{"compound": "F7 K1 Rb2 Zn2", "space_group": "I4/mmm", "method": "r²SCAN+rVV10", "remark": "without LO-TO splitting", "highest-frequency Γ mode without LO–TO splitting [cm^-1]": 461}
{"compound": "Rh2O3(II)-type Al₂O₃", "experiment": "Al2O3 (corundum, R-3c): highest zone-centre phonon = 751 cm⁻¹ (ceramic, Raman backscattering)", "method": "DFT (r2SCAN)", "remark": "without LO-TO splitting", "highest-frequency Γ mode without LO–TO splitting [cm^-1]": 814}
{"compound": "Cl6 Na2 Zr1", "space_group": "P2₁/c", "method": "DFT (r2SCAN)", "remark": "without LO-TO splitting", "highest-frequency Γ mode without LO–TO splitting [cm^-1]": 327}
{"compound": "Co1 P2", "space_group": "P2₁/c", "method": "DFT (PBEsol)", "remark": "without LO-TO splitting", "highest-frequency Γ mode without LO–TO splitting [cm^-1]": 488}
{"compound": "Se2 Th1", "space_group": "P2₁/m", "method": "DFT (r2SCAN)", "remark": "without LO-TO splitting", "highest-frequency Γ mode without LO–TO splitting [cm^-1]": 215}
{"compound": "CaAg2(CN)4", "space_group": "P2/m", "method": "DFT (r2SCAN)", "remark": "without LO-TO splitting", "highest-frequency Γ mode without LO–TO splitting [cm^-1]": 2237}
{"compound": "BeB2Se4", "space_group": "P42/m", "method": "DFT (r2SCAN)", "remark": "without LO-TO splitting", "highest-frequency Γ mode without LO–TO splitting [cm^-1]": 841}
{"compound": "Bi1 Ge1 O6 Sb1", "space_group": "P312", "method": "DFT (r2SCAN)", "remark": "without LO-TO splitting", "highest-frequency Γ mode without LO–TO splitting [cm^-1]": 694}
{"compound": "Be2 F7 Li1 Na2", "space_group": "P4̄2₁m", "method": "DFT (r2SCAN)", "remark": "without LO-TO splitting", "highest-frequency Γ mode without LO–TO splitting [cm^-1]": 929}
{"compound": "ScNiAs", "space_group": "F-43m", "method": "DFT (PBEsol)", "remark": "without LO-TO splitting", "highest-frequency Γ mode without LO–TO splitting [cm^-1]": 271}
{"compound": "BaAg2Se2", "space_group": "I41/amd", "method": "r²SCAN+rVV10", "remark": "without LO-TO splitting", "highest-frequency Γ mode without LO–TO splitting [cm^-1]": 243}
{"compound": "ZnCN2", "space_group": "R3m", "method": "hybrid DFT (HSE06)", "remark": "without LO-TO splitting", "highest-frequency Γ mode without LO–TO splitting [cm^-1]": 2303}
{"compound": "K1 La1 S2", "space_group": "R3̄m", "method": "DFT (r2SCAN)", "remark": "without LO-TO splitting", "highest-frequency Γ mode without LO–TO splitting [cm^-1]": 244}
{"compound": "AgLuTe2", "space_group": "P-4n2", "method": "DFT (r2SCAN)", "remark": "without LO-TO splitting", "highest-frequency Γ mode without LO–TO splitting [cm^-1]": 144}
{"compound": "BiScO3", "space_group": "C2/c", "method": "hybrid DFT (HSE06)", "remark": "without LO-TO splitting", "highest-frequency Γ mode without LO–TO splitting [cm^-1]": 668}
{"compound": "K1 O12 P3 Sn4", "space_group": "F4̄3c", "method": "r²SCAN+rVV10", "remark": "without LO-TO splitting", "highest-frequency Γ mode without LO–TO splitting [cm^-1]": 1073}